Simulation summary

We ran PBEsol on SrPtAl2 [R-3m] (remark: without LO-TO splitting) and found that its top zone-centre optical mode is 354 cm⁻¹. When ordered Zr0.5Hf0.5V2 [F-43m] (with the lattice vectors of ZrV4W) is calculated with HSE06 (remark: without LO-TO splitting), the top zone-centre optical mode is 216 cm⁻¹. We ran PBEsol on BeSSeTeZn2 [C2] (remark: without LO-TO splitting) and found that its top zone-centre optical mode is 501 cm⁻¹. We ran MACE-MPA-0+D3(BJ) (machine-learned potential) on bismuth sulfoiodide [P21/m] (remark: doubtful: it relaxed to a cell whose proportions differ from the given one's by over 8%; without LO-TO splitting) and found that its top zone-centre optical mode is 261 cm⁻¹. When BiSI (Pnma) is measured, the highest zone-centre phonon is 284 cm⁻¹ (film, Raman). We ran HSE06 on Nb3Rh [Fm-3m] (remark: without LO-TO splitting) and found that its top zone-centre optical mode is 236 cm⁻¹. We ran PBEsol on Pd2Te [P63/mmc] (remark: without LO-TO splitting) and found that its top zone-centre optical mode is 188 cm⁻¹. When cadmium stannate [Pbam] (biaxially strained by +2.4% in the (100) plane) is calculated with MACE-MPA-0 (machine-learned potential) (remark: without LO-TO splitting), the top zone-centre optical mode is 570 cm⁻¹. When Au8Ni [I4/mmm] is calculated with PET-OMat-S (machine-learned potential) (remark: without LO-TO splitting), the top zone-centre optical mode is 139 cm⁻¹. When Ba2F2Se [I4/mmm] is calculated with r2SCAN (remark: without LO-TO splitting), the top zone-centre optical mode is 270 cm⁻¹. When L12 AlCu3 [Pm-3m] (at p = 3 GPa) is calculated with r2SCAN (remark: without LO-TO splitting), the top zone-centre optical mode is 316 cm⁻¹. We ran SOGGA11 on W2RuNi [Pmm2] (remark: without LO-TO splitting) and found that its top zone-centre optical mode is 223 cm⁻¹. We ran PET-OMat-S (machine-learned potential) on Ca2CuIn [P4/mmm] (remark: without LO-TO splitting) and found that its top zone-centre optical mode is 167 cm⁻¹. When IrSSn [P21/c] is calculated with PBEsol (remark: without LO-TO splitting), the top zone-centre optical mode is 428 cm⁻¹. When Ta2Se [P4/nmm] (+2% biaxial strain in the (001) plane) is calculated with rVV10 (remark: without LO-TO splitting), the top zone-centre optical mode is 208 cm⁻¹. We ran PBEsol on Au2GeSTe2 [P3m1] (remark: without LO-TO splitting) and found that its top zone-centre optical mode is 190 cm⁻¹. When CaPtLi2 [P4/mmm] is calculated with MACE-MPA-0 (machine-learned potential) (remark: without LO-TO splitting), the top zone-centre optical mode is 364 cm⁻¹. We ran PET-OMAD-S (machine-learned potential) on scheelite-type zirconium germanate (biaxially strained by +0.8% in the (100) plane) (remark: without LO-TO splitting) and found that its top zone-centre optical mode is 753 cm⁻¹. In the lab, unstrained ZrGeO4 (I41/a) shows a highest zone-centre phonon of 802 cm⁻¹ (powder, Raman spectroscopy). When GaBr2I [P63/mmc] is calculated with r2SCAN (remark: without LO-TO splitting), the top zone-centre optical mode is 198 cm⁻¹. When Hf2N6Ti3Zr [C2/m] (at p = 3 GPa) is calculated with PET-OMat-S (machine-learned potential) (remark: without LO-TO splitting), the top zone-centre optical mode is 559 cm⁻¹. We ran HSE06 on TaRhCo [P63/mmc] (-1.5% biaxial strain in the (0001) plane) (remark: without LO-TO splitting) and found that its top zone-centre optical mode is 255 cm⁻¹. When AlRe2 [I4/mmm] is calculated with MACE-MPA-0 (machine-learned potential) (remark: without LO-TO splitting), the top zone-centre optical mode is 235 cm⁻¹. When Ag2Ru5 [I4/mmm] is calculated with PET-MAD-S 1.6 (machine-learned potential) (remark: without LO-TO splitting), the top zone-centre optical mode is 226 cm⁻¹. When Nb7Ti [P4/mmm] is calculated with SevenNet-l3i5 (machine-learned potential) (remark: without LO-TO splitting), the top zone-centre optical mode is 201 cm⁻¹. We ran r2SCAN+D3(BJ) on H2ILa [R-3m] (shear strain of +1.5% between the [11-20] and [1-100] directions) (remark: without LO-TO splitting) and found that its top zone-centre optical mode is 1050 cm⁻¹. We ran PBEsol on B2 calcium oxide (remark: without LO-TO splitting) and found that its top zone-centre optical mode is 136 cm⁻¹. In experiments on CaO (Fm-3m), the highest zone-centre phonon is 311 cm⁻¹. We ran PET-OMAD-S (machine-learned potential) on ordered GeS0.5Te0.5 [I-42d] (remark: without LO-TO splitting) and found that its top zone-centre optical mode is 197 cm⁻¹. When PS [C2/c] (at p = 4 GPa) is calculated with rVV10 (remark: without LO-TO splitting), the top zone-centre optical mode is 446 cm⁻¹. When K2MgSnTe4 [I-42m] is calculated with vdW-DF2 (remark: without LO-TO splitting), the top zone-centre optical mode is 227 cm⁻¹. We ran r2SCAN on AuIr3 [R-3m] (remark: without LO-TO splitting) and found that its top zone-centre optical mode is 202 cm⁻¹. When AgCuF6 [P312] (shear strain of +2.4% between the [11-20] and [1-100] directions) is calculated with PBEsol (remark: without LO-TO splitting), the top zone-centre optical mode is 501 cm⁻¹. When AsMoP [Cmc21] ((001) plane strained biaxially by -2.25%, remaining dimensions unchanged) is calculated with r2SCAN (remark: without LO-TO splitting), the top zone-centre optical mode is 469 cm⁻¹. When gallium vanadate [Cmcm] is calculated with r2SCAN (remark: without LO-TO splitting), the top zone-centre optical mode is 963 cm⁻¹.